DFT results

When D03-ordered triiron aluminide is calculated with MACE-MPA-0 (machine-learned potential) (remark: without LO-TO splitting), the highest phonon wavenumber at q = 0 (without LO–TO splitting) is 330 cm⁻¹. We ran r2SCAN on Zn4MgSSe4 [I-4m2, tetragonal] (remark: without LO-TO splitting) and found that its highest phonon wavenumber at q = 0 (without LO–TO splitting) is 347 cm⁻¹. When AgCu5 [P-62m] is calculated with LDA, the calculated E_gap is 0.0 eV. When InAlB2P4 [Pm] is calculated with r2SCAN, the atomic volume is 17 Å3/atom. We ran HISS on KS8 [I4/mmm] and found that its average DOS within approximately ±0.2 eV of the Fermi level is 0.492 states/eV per atom. When rhodium antimonide (Rh2Sb) [Fm-3m, cubic] is calculated with r2SCAN, the calculated E_gap is 0.0 eV. We ran vdW-DF-cx on CsCl-type ruthenium monosilicide and found that its average DOS within approximately ±0.2 eV of the Fermi level is 0.113 states/eV per atom. We ran PBEsol on Be2SnGeP4 [I-4] (-0.5% biaxial strain in the (001) plane) and found that its E(ε) − E(0) is 0.442 meV atom⁻¹ and its average in-plane stress (tensile positive) is -0.775 GPa. We ran PBEsol on rhombohedral bismuth [R-3m, rhombohedral] (under uniaxial strain of +1.5% in the [1-100] direction) and found that its average DOS within approximately ±0.2 eV of the Fermi level is 0.110 states/eV per atom, its E(ε) − E(0) is 1.283 meV atom⁻¹ and its axial stress under uniaxial loading (tensile positive) is 0.789 GPa. When yttrium lutetium zirconium phosphide (Y3LuZr2P6) [Amm2, orthorhombic] is calculated with r2SCAN+SOC, the formation energy is -1.7 eV per atom. When gallium(II) sulfide (GaS) [R-3m, rhombohedral] (shear strain of +1.5% between the [11-20] and [0001] directions) is calculated with LDA, the calculated E_gap is 1.4 eV. As measured, GaS (3-layer polytype, R-3m) has a band gap of 2.55 eV (film, room-temperature photoluminescence). When silver cobalt tin sulfide (Ag2CoSnS4) [I-42m, tetragonal] (ε_biax = +0.8% in the (100) plane) is calculated with HSE06, the maximum phonon frequency at Γ (simulation cell) is 358.3 cm⁻¹, the highest spin moment of any atom is 2.594 μB, the E(ε) − E(0) is 0.465 meV atom⁻¹ and the average in-plane stress (tensile positive) is 0.405 GPa.